Simulation summary

When Ga2Al2As3Sb (space group R3m) is calculated with PBE+D3(BJ) (remark: doubtful: it includes the strain energy of another functional's geometry), the energy of formation is -0.29 eV per atom.
We ran PET-MAD-S 1.6 (machine-learned potential) on the (111) facet of face-centered cubic Zr (thickness t = 7.7 Å) and found that its surface energy is 1.70 J/m². Measurements on Zr (α (hcp), P63/mmc) find a mean surface energy of 1.9 J/m².
We ran PET-OMat-S (machine-learned potential) on antimony at the tin position in Ag6InSn (space group P4/mmm) (+3% (001) epitaxial strain, dopant fraction 1/4) (remark: doubtful: it relaxed to a cell whose proportions differ from the given one's by over 8%) and found that its substitution energy is 0.13 eV.
When tantalum on a lattice site in Nb (1 out of 32) is calculated with LDA, the substitution energy is -0.02 eV.
We ran PBEsol on Fe substituting for Ag in Ag (space group Fm-3m) (1 in 27) and found that its lattice constant a is 4.038 Å, its mean distance from the doped site to its 12 nearest neighbours is 2.826 Å and its change in volume per atom is -0.859 %.
We ran PBE on the (100) facet of NiCu2 (space group C2/m) (thickness t = 7.6 Å) and found that its mean distance to the nearest neighbour is 2.451 Å, its distance between the film's outermost nuclei is 6.244 Å and its shortest distance between two atoms is 2.395 Å.
When the (001) facet of C (space group Ia-3) (film thickness: 4.5 Å, termination: H) is calculated with rSCAN, the ionization potential is 4.09 eV.
When bismuth at the tellurium position (site 5 of 7) in W2Mo2SeTe7 (space group Pm) (1 out of 14) is calculated with optB88-vdW, the density of states within about 0.4 eV of the Fermi level is 0.351 states/eV per atom.
When the (001) facet of rutile TiO2 (space group P4_2/mnm) (thickness t = 5.9 Å) is calculated with PBE, the mean distance to the nearest neighbour is 1.798 Å, the distance between the film's outermost nuclei is 4.736 Å and the shortest distance between two atoms is 1.778 Å.
When the (010) surface of In4P3As (space group Cm) (6.3 Å film) is calculated with HSE06@PBE, the computed band gap is 1.81 eV.
When platinum on a lattice site in Ru (1 out of 36) is calculated with r2SCAN (remark: doubtful: it includes the strain energy of another functional's geometry), the substitution energy is -0.03 eV.
We ran LDA on Mg3ZnSe3Te (space group P1) and found that its mean distance from Mg to its 4 nearest neighbours is 2.592 Å.
When Al3GaN4 (space group P-43m) is calculated with r2SCAN, the computed band gap is 3.97 eV. When Al0.75Ga0.25N (alloy, wurtzite, P63mc) is measured, the band gap is 5.25 eV (film, 300 K, deep-UV photoluminescence).
We ran PBE on Pd3P (space group Pnma) (remark: doubtful: it includes the strain energy of another functional's geometry) and found that its energy of formation is -0.41 eV per atom.
When trigonal Te (space group P3121) is calculated with PBE+D3(BJ), the lattice constant a is 4.297 Å and the lattice constant c is 5.958 Å. Measurements on it find a = 4.45, c = 5.88 Å (A8).
When the (010) facet of SnSiO4 (space group Cmmm) (thickness t = 9.8 Å) is calculated with PBE, the surface energy is 1.14 J/m².